Within HSE06, In3PAs2 (space group Imm2) is found to have a theoretical band gap of 0.7 eV. As measured, In3PAs2 (alloy, F-43m) has a band gap of 0.7 eV (0 K, transmission edge and photoluminescence).

Within HSE06, MgMnTeO$_6$ (space group #149) (pressurized to 4 GPa) (remark: not the ground state) is found to have a theoretical band gap of 3.7 eV.

Within HSE06, Ti$_2$RhNiAg$_2$Al$_2$ (space group #99) is found to have a theoretical band gap of 0.0 eV.

FeCu$_7$ (space group #139) was studied in r2SCAN, where its theoretical band gap equals 0.0 eV.

Within r2SCAN, Pd3Co (space group P63/mmc) (+1.5% biaxial strain in the (0001) plane) is found to have a theoretical band gap of 0.0 eV.

Within r2SCAN, CdLaCuAsP (space group #8) (keeping the MgLaCuAsP lattice) is found to have a theoretical band gap of 0.4 eV.

Within PBEsol0, AuInGeSe$_2$S$_2$ (space group #5) (under uniaxial strain of -1.6% in the [100] direction) is found to have a theoretical band gap of 2.3 eV.

Cu$_3$AgTiTe$_4$ (space group #23) was studied in HSE06, where its theoretical band gap equals 1.5 eV.

Within rVV10, Ca6SO2Br6 (space group P-31m) is found to have a theoretical band gap of 3.2 eV.

Within HSE06, NpSi$_2$ (space group #15) (+4.5% biaxial strain in (001), no Poisson relaxation) is found to have a theoretical band gap of 0.0 eV.

Within r2SCAN, Sc2Ga3 (space group Immm) (+1% biaxial strain in the (100) plane) is found to have a theoretical band gap of 0.0 eV.

As$_2$S$_2$Se (space group #58) was studied in HSE06, where its theoretical band gap equals 0.5 eV. Experimentally, As2S2Se (amorphous) has an optical gap of 1.79 eV (298 K, photon energy where absorption coefficient is about 8 cm-1, optical transmission).

Within HSE06, ordered Ga$_{0.2}$Al$_{0.8}$N (space group #82) is found to have a theoretical band gap of 4.6 eV.

InGaAl2BAs5 (space group Cm) was studied in TASK, where its theoretical band gap equals 1.2 eV.

Within HSE06, Ca$_6$Sc$_2$O (space group #225) is found to have a theoretical band gap of 0.0 eV.

Within PBEsol+D3, BeZnSnGeP4 (space group Ama2) is found to have a theoretical band gap of 0.0 eV.